r²SCAN gives AgAlGeO4 [I-4, tetragonal] (+1.2% biaxial strain in the (001) plane) (remark: doubtful) an orientationally averaged effective hole mass (harmonic average) of 4.986 m0.

r²SCAN predicts that CoRu7 [Fm-3m, cubic] (-0.8% biaxial strain in the (001) plane) has a V/N of 13 Å^3/atom.

r²SCAN predicts that Cu2NiSn [P4/nmm, tetragonal] has a N(E) within ~0.2 eV of EF of 0.430 states/eV per atom, a G_VRH of 41.63 GPa, a polycrystalline Young's modulus (Hill) of 114.0 GPa, an elastic constant C11 of 199.4 GPa, an elastic constant C12 of 96.30 GPa and an elastic constant C13 of 137.8 GPa.

PBE+U gives F5HgV [C2/c, monoclinic] a total magnetic moment per atom of 0.0 μB per atom.

When HfN (cubic, Fm-3m) is measured, the formation enthalpy is -88.24 kcal/mol. GGA-PBEsol predicts that HfN (hafnium nitride) [P63/mmc, hexagonal] (started as P63/mmc) has a formation energy per atom of -1.9 eV per atom.

GGA-PBEsol predicts that Mg2NbN3 [C2/c] has a Debye temperature from elastic constants of 595.1 K.

PET-OMAD-S (machine-learned potential) gives Br6CaCs2Pb [Fm-3m, cubic] a formation energy per atom of -1.7 eV per atom.

In experiments on unstrained Cu3S4Sb (I-42m), a = 5.38 Å (X-ray powder photographs). In experiments on unstrained Cu3S4Sb (famatinite, I-42m), the density is 4.57 g/cm³. r²SCAN gives famatinite Cu3S4Sb (+1% uniaxial strain along [001]) a lattice parameter along the a axis of 5.349 angstrom, a c of 10.85 angstrom, a density ρ of 4.713 g/cm³, an average nearest-neighbor distance of 2.309 angstrom, a minimum first-shell coordination distance d_min of Sb of 2.440 angstrom and a first-shell Sb bond distance (max.) of 2.440 angstrom.

M06-SX predicts that CsNbO4Rb2 [I-42m, tetragonal] has a computed electronic band gap of 5.0 eV.

GGA-PBEsol gives ordered Sc4Pt2CuZn0.5Cd0.5 [P2/m, monoclinic] a N(E) within ~0.4 eV of EF of 0.661 states/eV per atom.

GGA-PBEsol gives Co2Ga2Yb [I4/mmm, tetragonal] (-3% biaxial strain in the (001) plane, other dimensions held) an elastic strain energy of 20.92 meV/atom and an average of the two in-plane principal stresses (tension taken as positive) of -7.636 GPa.

PBEsol+DMFT gives CaCuFeGe2 [I-4m2] (+1.2% biaxial strain in the (001) plane) (remark: not the ground state) a largest screened d-shell local moment in the paramagnetic phase of 1.541 Bohr magnetons, a maximum short-time (τ = 0) d-shell moment of 2.160 Bohr magnetons and a quasiparticle mass renormalisation of 3.156.

HSEsol predicts that Au2Ag2In [C2/c] has a N(E) within ~0.2 eV of EF of 0.268 states/eV per atom.

r²SCAN predicts that Mn2HgGa [P4/mmm] (on the lattice of Mn2ZnGa) has a total magnetic moment per atom of 1.5 μB per atom.

r2SCAN+D4 predicts that BaBi2O4 [R-3m, rhombohedral] has an orientationally averaged effective hole mass (harmonic average) of 1.244 m0.

WC gives RuCo3Al4 [P4/mmm] (remark: doubtful: it includes the strain energy of another functional's geometry) a formation energy per atom of -0.6 eV per atom.